Simulation summary

HSE06 hybrid DFT run on orthorhombic Fe4PtNi (Pmmm) finished: computed band gap = 0.00 eV
rev-vdW-DF2 run on monoclinic GeSnS2Te2 (C2/m) finished: computed band gap = 0.00 eV
HSEsol+SOC run on orthorhombic KHg2AlS4 (I222) finished: computed band gap = 2.61 eV
DFT (PBEsol) run on orthorhombic Ti3Ir2NiInAl2 (Amm2), (010) slab, t_film = 12.5 Å finished: computed band gap = 0.00 eV
HSE06 hybrid DFT run on CuInGaTe4 (P222) finished: computed band gap = 0.00 eV
HSE06 hybrid DFT run on trigonal RuRhCoAl3 (P3m1) finished: computed band gap = 0.00 eV
HSE06 hybrid DFT run on tetragonal SrRhAuGa2 (P4/nmm), (110) slab, t_film = 6.5 Å finished: computed band gap = 0.00 eV
HSEsol run on triclinic ReSTe (P-1), sheet, 3-layer finished: computed band gap = 1.50 eV
mBEEF run on tetragonal EuZn2Ge2 (I4/mmm) finished: computed band gap = 0.00 eV
HSE06 hybrid DFT run on Ta4Pt5Zn (P4/mmm), (101) surface, 5.6 Å film finished: computed band gap = 0.00 eV
DFT (PBEsol) run on orthorhombic CsCaBr3 (Cmcm), (100) slab, t_film = 4.3 Å finished: computed band gap = 4.34 eV
HSE06 hybrid DFT run on monoclinic V6Mo2Mn (C2/m), (010) slab, t_film = 6.4 Å finished: computed band gap = 0.00 eV
HISS run on BeZn2SeTe2 (P3m1), (11-20) surface, 6.1 Å film finished: computed band gap = 2.80 eV
HSE06 hybrid DFT run on La2Sc2Bi2P (I4/mmm), (100) surface, 4.8 Å film finished: computed band gap = 0.00 eV
HSE06 hybrid DFT run on Y3Au2Zn (P4/mmm), (110) surface, 12.6 Å film finished: computed band gap = 0.00 eV
DFT (PBEsol) run on HfPt6Al (P4/mmm) finished: computed band gap = 0.00 eV
r2SCAN meta-GGA run on ZrAuAl2, (001) film, thickness ≈ 13 Å, indices referred to the ordered cell, In substituted for the outermost Al finished: computed band gap = 0.00 eV
rMS-RPBEl run on orthorhombic V3Cu (Cmmm), (010) slab, t_film = 9.7 Å finished: computed band gap = 0.00 eV
HSE06 hybrid DFT run on cubic MgScCuZn (F-43m) finished: computed band gap = 0.00 eV
DFT (PBEsol) run on ZrAu (P4/mmm), (101) surface, 9.8 Å film finished: computed band gap = 0.00 eV
r2SCAN+D3(BJ)-ATM run on orthorhombic Zr2O (Pnnm), (001) slab, t_film = 9.6 Å finished: computed band gap = 0.00 eV
HISS run on rhombohedral MoPd3 (R-3m) finished: computed band gap = 0.00 eV
MS0 run on monoclinic VSnS2Se2 (P2/m), sheet, layer count 1 finished: computed band gap = 0.00 eV
HISS+SOC run on monoclinic HgGeSe (P2_1/m), (010) slab, t_film = 5.9 Å finished: computed band gap = 1.11 eV
DFT-LDA run on CdI2-type TiTe2, sheet, 3-layer finished: computed band gap = 0.00 eV [experimental value: bulk TiTe2 (P-3m1): band gap = 0 eV (metallic, no gap)]
N12-SX run on monoclinic BeCd4Se2S3 (C2) finished: computed band gap = 2.33 eV
HSE06 hybrid DFT run on triclinic AgAu3Hg4S4 (P-1) finished: computed band gap = 1.48 eV
N12-SX run on cubic Cs2NaScH6 (Fm-3m), (110) slab, t_film = 9.4 Å finished: computed band gap = 3.92 eV
HSE06 hybrid DFT run on L12 Pt3Sn, (311) slab, t_film = 7.2 Å finished: computed band gap = 0.00 eV
r2SCAN meta-GGA run on Ti4Cu3Ag3 (Amm2) (remark: not the ground state) finished: computed band gap = 0.00 eV
HSE03 run on monoclinic SnZnO2 (Pm), (010) slab, t_film = 15.3 Å finished: computed band gap = 1.63 eV
HISS run on trigonal K2SiH6 (P-3m1), (11-20) slab, t_film = 5.3 Å finished: computed band gap = 2.68 eV